Calculated properties

Task: estimate the MACE-MPA-0 (machine-learned potential) result for ZrGe$_{2}$ [#63].
Answer: volume 18 Å³ per atom
Experimentally, it has a volume of 17.78 Å³/atom (diffraction).

Task: estimate the DFT (PBEsol) result for Ca3LaFe4C4 [I4mm].
Answer: volume 16 Å³ per atom